Calculated properties

Formula	Symmetry	Case	Theory	Remark	Result	expt.
La3ThRu6Os2	R-3m, rhombohedral	(02-21) facet	RPBE	on (02−21), C next to La and Ru, H to Ru and Th	RPBE dissociative adsorption energy of CH4 (adjacent fragments) -0.58 eV	-
CuCd2AlTe4	I-4	interstitial H	the study of a defect (r2SCAN+rVV10, against HSE06's band edges)	-	energy of formation of the defect with the Fermi energy at the gap centre, in the growth limit that favours it 1.85 eV	-
CaMgW2N4	P-3m1	-	hybrid DFT (HSE06)	-	theoretical minimum direct band gap 1.95 eV; bandgap calculated with spin–orbit coupling (SOC) 1.11 eV	-
CaV2O6	I4/mmm, tetragonal	-	hybrid DFT (HSE06)	-	theoretical minimum direct band gap 2.88 eV	-
ordered Cd0.5Zn0.5BeTe2	I-4, tetragonal	-	r2SCAN+rVV10	-	average volume per atom 26.4 Å³/atom	-
ordered Ba6Ga1.5Al0.5TeO12	Cmmm, orthorhombic	-	G₀W₀@r2SCAN	-	theoretical G0W0 band gap 4.31 eV	-
TaSi4N7	P63mc, hexagonal	-	DFT (r2SCAN)	-	net magnetization 0.00 μ_B/atom	-
Sc7W3O20	P2/c, monoclinic	-	r2SCAN+U	-	bulk modulus 182 GPa	-
Fe5Pd3	P-1, triclinic	-	DFT (r2SCAN)	-	D_calc 9.34 g/cm³; cohesion energy 4.51 eV per atom; N(E_F) 0.548 per eV per atom	-
CoAl	P213, cubic	(2 2 1) facet	DFT (r2SCAN)	-	surface energy σ 2.29 J m⁻²	-
Cs15NaCa16I16Br32	Fmm2	-	r2SCAN0	-	theoretical band gap 6.44 eV	-
ordered Mg0.8Zn0.2O	I4/m, tetragonal	oxygen-site bromine (BrO)	a hydrogen-like model (on r2SCAN's band mass)	a hydrogen-like estimate	HSE06 depth of the Br donor level below the CBM 0.04 eV; HSE06 ionization energy of the deepest defect level, measured from the nearer band edge 0.04 eV	-
TaW2Mo2	R-3m	-	DFT (r2SCAN)	-	D_calc 15.25 g/cm³; energy relative to competing phases 9 meV atom⁻¹; cohesion energy 7.14 eV per atom; N(E_F) 0.40 per eV per atom	-
Ni3Hg2Ga2	I4/mmm, tetragonal	(0 0 1) facet, non-spin-polarized	DFT (r2SCAN)	-	work function φ 4.32 eV	-
InSbO4	I41md	-	r2SCAN+rVV10	-	average volume per atom 12.2 Å³/atom	-
Nb2GaC MAX phase	-	(10-10) facet	DFT (r2SCAN)	on (10−10), with the saddle 0.31 eV below the gas	dissociative adsorption barrier of gas-phase H2O (r2SCAN) 0.00 eV	-
Li8P2Se	Immm, orthorhombic	(0 0 1) facet	DFT (r2SCAN)	-	surface energy σ 0.56 J m⁻²	-
BiMgSbO6	P321, trigonal	(03-32) facet	band alignment in G0W0 (on r2SCAN's bands)	a learned potential puts a cut that couldn't be used 0.15 J/m² lower	E_vac − E_VBM (G0W0, lowest-energy surface) 8.55 eV; G0W0 electron affinity 6.41 eV	-
Pt2CuSn4	R-3m	(10-17) surface	DFT (r2SCAN)	-	surface energy σ 0.80 J m⁻²	-
CaBiO2Cl	I4mm, tetragonal	(1 0 5) facet	r2SCAN+rVV10	-	surface energy σ 0.62 J m⁻²	-
KGd(CO3)2	R-3	-	hybrid DFT (HSE06)	-	theoretical band gap 6.08 eV	-
Li4Ca3Si2N6	C2/m, monoclinic	-	r2SCAN+U ΔSCF, scaled to measurement	-	predicted lowest Ce³⁺ 4f → 5d excitation energy 1.68 eV	-
MgSc2Te4	Pnma, orthorhombic	interstitial hydrogen atom (H_i)	the study of a defect (r2SCAN+rVV10, against HSE06's band edges)	-	energy of formation of the defect with the Fermi energy at the gap centre, in the growth limit that favours it 1.61 eV	-
AlSbO3	R-3, rhombohedral	-	rev-vdW-DF2	-	D_calc 4.57 g/cm³; energy relative to competing phases 12 meV atom⁻¹	-
ordered CuIn0.4Al0.6O2	C2/m, monoclinic	-	hybrid DFT (HSE06)	-	theoretical band gap 2.67 eV	-
Bi2Se3	C2/m	-	r2SCAN+rVV10	-	average volume per atom 29.8 Å³/atom	Bi2Se3 (R-3m): volume = 28.38 Å³/atom (diffraction)
GaTeBr	P3m1, trigonal	-	r2SCAN+D4	-	modulus of elasticity in shear 12 GPa; E 30 GPa	-
Ti2Ni4Pd5Zn	P4/mmm, tetragonal	neutral titanium vacancy (VTi)	DFT (r2SCAN)	-	vacancy-induced Δμ_tot 2.68 Bohr magnetons	-
Y11W12SiO48	P1, triclinic	-	r2SCAN+U	the magnetic order is undecided	net magnetization 0.18 μ_B/atom	-
Sm2FeRh5B2	P4/mbm	(201) surface	DFT (r2SCAN)	-	surface energy σ 1.52 J m⁻²	-
ScWN3	R3c, rhombohedral	-	the study of doping limits (r2SCAN, against HSE06's band edges)	-	n-type Fermi-level limit below E_C 0.13 eV; p-type doping limit above the VBM 1.59 eV; larger of the n-type and p-type doping limits 1.59 eV	-
ZrSn2O4	P21/c, monoclinic	-	r2SCAN+rVV10	-	modulus of elasticity in shear 32 GPa; E 77 GPa	-